We ran GGA-PBEsol on A15 Nb3Rh (+0.75% isotropic strain within the (001) plane) and found that its mean atomic volume is 17 Å^3/atom. Experimentally, unstrained Nb3Rh (Pm-3n) has a volume of 16.73 Å³/atom (diffraction).
When tetragonal Ta2NbPt (#123) is calculated with GGA-PBEsol, the DOS within ~0.2 eV of EF is 0.887 states/eV per atom, the mean magnitude of the group velocity on the Fermi surface is 3.551 10⁵ m/s, the Hill-averaged shear modulus GH is 70.70 GPa, the VRH Young's modulus is 192.8 GPa, the second-order elastic constant C11 is 321.8 GPa and the second-order elastic constant C12 is 176.7 GPa.
We ran r²SCAN on Na2PbGeTe2Se2 (Fmm2) and found that its electron effective mass is 0.44 mₑ.
When orthorhombic Ti2TaAl5 (#47) is calculated with MS-PBEl, the E_form is -0.4 eV/atom.
When Ba2Mg2As2O (P63/mmc) is calculated with r²SCAN, the hole effective mass (harmonic mean over directions) is 0.372 mₑ.
We ran HSE on monoclinic AgBSe2 (#9) (4 GPa) (remark: without LO-TO splitting) and found that its highest phonon wavenumber at q = 0 (without LO–TO splitting) is 845 1/cm.
When orthorhombic VRuRhPt (#47) is calculated with PET-OMat-S (machine-learned potential), the mean atomic volume is 14 Å^3/atom.
We ran GGA-PBEsol on tetragonal Ba2ScO4 (#139) (remark: doubtful) and found that its basal-plane resistivity due to electron-phonon scattering at 300 K is 92.17 uOhm cm, its phonon-limited resistivity along the c axis at 300 K is 46.92 uOhm cm, its electron-phonon coupling constant λ is 0.272 and its 300 K electron mean free path is 3.402 nm.
When Heusler TiCu2Al (+0.8% isotropic strain within the (001) plane) is calculated with HISS, the calculated bandgap energy is 0.0 eV.
We ran DFT-LDA on monoclinic In2AlSb3 (#8) and found that its mean atomic volume is 25 Å^3/atom.
When cubic ScMoV4 (#216) is calculated with WC (remark: doubtful: the average over energy may be far from the value at the Fermi level itself, and can even change the other way), the DOS within ~0.2 eV of EF is 1.884 states/eV per atom.
We ran DFT-LDA on Zn4SeTe3 (R3m) and found that its electron effective mass is 0.07 mₑ.
We ran TM on tetragonal PdCd (#123) and found that its mean atomic volume is 17 Å^3/atom. In experiments on it, the volume is 16.64 Å³/atom (diffraction).
We ran HISS on tetragonal MgTi2Pd3 (#123) (in the unit cell of MgSc2Pd3) (remark: doubtful: the cell isn't fully relaxed) and found that its DOS within ~0.2 eV of EF is 0.534 states/eV per atom, its spin polarization around the Fermi energy is 12.48 % and its largest local spin magnetic moment μ_spin is 1.113 Bohr magnetons.
When rhombohedral Ba3Sc4O9 (#166) is calculated with GGA-PBEsol, the calculated bandgap energy is 3.5 eV.
We ran WC+SOC on orthorhombic NbRuMo4 (#65) and found that its DOS within ~0.2 eV of EF is 0.895 states/eV per atom.
We ran r²SCAN on trigonal InGa5P3Sb3 (#156) and found that its lowest zone-center optical phonon frequency (negative if imaginary) is 28.11 1/cm.
We ran LAK on tetragonal TaIrRhZn (#119) (uniaxial strain ε = +0.75% along [001]) and found that its DOS within ~0.2 eV of EF is 0.271 states/eV per atom, its mean magnitude of the group velocity on the Fermi surface is 7.477 10⁵ m/s, its strain energy per atom is 0.508 meV per atom and its axial stress under uniaxial loading (tensile positive) is 1.369 GPa.
We ran evGW0@r2SCAN on tetragonal YSc2InN4 (#139) (+2% strain along [110], no Poisson relaxation) and found that its calculated bandgap energy is 1.7 eV.
We ran PET-MAD-S 1.6 (machine-learned potential) on Ca2TeH2 (I4/mmm) and found that its E_form is -1.1 eV/atom.
We ran r2SCAN+D3(BJ) on NaAgSe (F-43m) and found that its E_form is -0.7 eV/atom.
We ran GGA-PBEsol on tetragonal Pt2MgGa (#123) and found that its θD from elastic constants is 283.0 K.
When tetragonal ZrTa7 (#123) is calculated with GGA-PBEsol, the mean atomic volume is 18 Å^3/atom.
When tetragonal Ba2OTe (#129) is calculated with HSE, the calculated direct band gap is 2.661 eV. In experiments on it, the optical gap is 2.93 eV (for light polarised perpendicular to c, at an unstated temperature, by optical absorption, on a thin flake of a single crystal).
We ran DD-RSH-CAM+SOC on monoclinic Zn2PCl2 (#12) (in the unit cell of Hg2PCl2) and found that its calculated bandgap energy is 3.1 eV.
When tetragonal Ir2CuZn (#99) (uniaxial strain ε = +0.75% along [100]) is calculated with DFT-LDA, the calculated bandgap energy is 0.0 eV.
When tetragonal ScGaAl2N4 (#111) is calculated with GGA-PBEsol, the θD from elastic constants is 643.9 K.
When tetragonal LiCaSb (#129) is calculated with GGA-PBEsol, the second-order elastic constant C13 is 25.54 GPa, the second-order elastic constant C33 is 50.99 GPa, the second-order elastic constant C44 is 30.95 GPa, the Poisson's ratio (Voigt–Reuss–Hill average) is 0.207, the vL (polycrystal) is 4.463 km s⁻¹ and the polycrystalline shear wave velocity is 2.713 km s⁻¹.
We ran SevenNet-l3i5 (machine-learned potential) on orthorhombic Ru3Sn2Si (#65) (remark: doubtful: it relaxed to a cell whose proportions differ from the given one's by over 8%) and found that its lowest zone-center optical phonon frequency (negative if imaginary) is -122.9 1/cm.
When orthorhombic ZrTiSi2O8 (#21) is calculated with r²SCAN, the theoretical density is 4.184 g cm⁻³, the mean nearest-neighbour distance is 1.812 Å, the lattice parameter a is 5.171 Å, the b lattice parameter is 9.582 Å, the unit-cell parameter c is 5.178 Å and the average Si-site bond length (6 nearest neighbors) is 1.815 Å.
When BeZn3O4 (I-42m) is calculated with r2SCAN+D3(BJ) (remark: without LO-TO splitting), the highest phonon wavenumber at q = 0 (without LO–TO splitting) is 686 1/cm.
We ran HSE on fcc palladium (+1.6% strain along [111], no Poisson relaxation) and found that its DOS within ~0.2 eV of EF is 1.508 states/eV per atom, its mean magnitude of the group velocity on the Fermi surface is 3.721 10⁵ m/s, its strain energy per atom is 2.783 meV per atom and its axial stress under uniaxial loading (tensile positive) is 3.602 GPa.